First-principles data

According to r2SCAN, trigonal V₂Li₂SeS₃ (P3m1, #156) has an ab-plane hole mass of 1.6 m0 and a hole effective mass along [001] of 23 m0.
According to HSE06 + spin-orbit coupling, free holes in orthorhombic RuSbAs (Pmn2₁, #31) has a thermopower at room temperature for a doping level of 1e+18 cm⁻³ of 513 μV K⁻¹, a thermopower at room temperature for a doping level of 1e+19 cm⁻³ of 324 μV K⁻¹, a thermopower at room temperature for a doping level of 1e+20 cm⁻³ of 182 μV K⁻¹ and a thermopower at room temperature for a doping level of 1e+21 cm⁻³ of 79 μV K⁻¹.
According to r2SCAN with HSE06 band edges, Co at the Nb position in orthorhombic BaNb₂O₆ (barium metaniobate) (Pbam, #55) (optimal growth conditions for forming the defect) has a defect formation energy at the valence band maximum (q = +2) of 1.18 eV, a defect formation energy at the valence band maximum (q = +1) of 1.78 eV, a defect formation energy at the valence band maximum (q = 0) of 2.94 eV, a defect formation energy at the valence band maximum (q = -1) of 4.31 eV, a defect formation energy at the valence band maximum (q = -2) of 6.04 eV and a defect formation energy at the valence band maximum (q = -3) of 8.67 eV.
Measurements on Li2IrO3 (C2/m) find a band gap of 0.34 eV (optical conductivity onset). At the HSE06 level, Li2IrO3 (C2/c) shows a computed bandgap of 1.70 eV.
At the optB86b-vdW level, pyrochlore Re₂Cd₂O₇ shows a spin contribution to the Re magnetic moment of 0.00 μB.
At the r2SCAN+rVV10 level, monoclinic PdBa₆P₂ (C2/m, #12) shows a distance between the nearest barium and phosphorus atoms of 3.13 Å and a distance between the nearest barium and palladium atoms of 3.16 Å.
At the r2SCAN with HSE06 band edges level, a Ca antisite on the Zr site in baghdadite (ZrCa₃Si₂O₉) (optimal growth conditions for forming the defect) shows an energy of defect formation with the Fermi level at the gap centre of 0.35 eV.
At the r2SCAN level, monoclinic LuP₃O₉ (lutetium metaphosphate) (Cc, #9) shows an RMS atomic displacement (Lu, a axis, 298 K) of 0.078 Å, a root-mean-square displacement of lutetium atoms along b at 298 K of 0.085 Å, a root-mean-square displacement of lutetium along the c axis at 298 K of 0.082 Å, an RMS atomic displacement (P, a axis, 298 K) of 0.085 Å, a root-mean-square displacement of phosphorus atoms along b at 298 K of 0.086 Å and a root-mean-square displacement of phosphorus along the c axis at 298 K of 0.086 Å.